Calculated properties

HSE03 predicts that ordered Cd0.2Hg0.4Zn0.4Se (No. 119) (with the lattice vectors of MgHg2Zn2Se5) has a calculated smallest direct gap of 0.843 eV.
r2SCAN+rVV10 gives InAsO4 (Cmcm) a calculated smallest direct gap of 2.534 eV.
AM05 gives ordered Ga0.25Al0.75As0.25Sb0.75 (No. 160) ([1-100] axis strained uniaxially by +1.5%) (remark: doubtful: the gap is so narrow that the bands may be crossed or inverted) a calculated smallest direct gap of 0.120 eV.
HSE06 hybrid DFT predicts that CsRbK2MgAs2 (R3m) has a calculated smallest direct gap of 1.077 eV and a hole mass (harmonic mean over directions) of 1.608 m_e.
Experiment gives BiYO3 (defective fluorite-type cubic, Fm-3m) a smallest direct gap of 3.6 eV (film, spectroscopic ellipsometry and optical transmission). HSE06 hybrid DFT predicts that BiYO3 (No. 148) has a calculated smallest direct gap of 3.884 eV.
r2SCAN meta-GGA gives Rb4I3BrF4 (No. 38) ([001] axis strained uniaxially by +1%) a calculated smallest direct gap of 1.992 eV.
HSE06 hybrid DFT predicts that B2NP (No. 115) ([001] axis strained uniaxially by +2%) has a calculated smallest direct gap of 1.528 eV.
In the lab, Al2Te3 (hexagonal, P63mc) shows a band gap of 2.3 eV. HSE06 hybrid DFT predicts that Al2Te3 (No. 109) has a calculated smallest direct gap of 2.699 eV.